Calculated properties

With r²SCAN, we obtain for trirutile VTa2O6 a volume per atom of 11.5 A^3/atom. In the lab, it shows a volume of 11.05 Å³/atom (diffraction).

Calculations on NiY4N3 in Cmcm, No. 63 (spin-orbit: if heavy) with r²SCAN yield an e-ph-limited resistivity at 300 K, minimised over current direction of 18.30 μΩ-cm, a ratio of the largest to the smallest principal resistivity of 15.31, a phonon-limited resistivity at 77 K from the Ziman formula (r2SCAN, including any spin-orbit correction) of 3.47 μΩ-cm, a (1/ρ)(dρ/dT) of the phonon-limited resistivity at 300 K in r2SCAN with any SOC correction of 0.403 % per K, an electron Drude lifetime τD at T = 300 K from r2SCAN, with spin–orbit correction if any of 19.4 fs and a Drude plasma frequency from r2SCAN, SOC-corrected where applicable of 2.90 eV.

Calculations on Cu2SiTe3 in Pnma, No. 62 with r²SCAN+rVV10 yield a formation enthalpy of -0.04 eV/atom.

Calculations on SnLaNaTe3 in Imm2, No. 44 with HSE yield a theoretical band-gap energy of 1.55 eV.

With r²SCAN, we obtain for GaHf2(CN2)N3 in P-6m2 a net magnetic moment μ of 0.00 μ_B/atom.

Calculations on Zn3Ag in P-6m2, No. 187 with r²SCAN yield a volume per atom of 15.0 A^3/atom.

With AMSET without the carriers' screening of phonons (r²SCAN's bands fitted to HSE06's, with spin-orbit coupling), we obtain for Bi2TeS2 in R3m, No. 160 a POP share of the total hole scattering rate at 600 K (pure crystal) of 92 %, an AMSET p-type PF_best/PF_worst at 600 K and the optimal doping for the best axis of 1.6, a doping-optimised p-type AMSET power factor along the most favourable axis at 600 K of 12.4 μW/(cm K²), an AMSET electrical conductivity at 600 K for a hole concentration of 10¹⁹ cm⁻³ of 17 S/cm and an AMSET-calculated mobility at 600 K for a hole concentration of 10¹⁹ cm⁻³ of 10 cm² V⁻¹ s⁻¹.

Calculations on AlBeAsTe in P6_3mc, No. 186 with r²SCAN yield a volume per atom of 22.9 A^3/atom.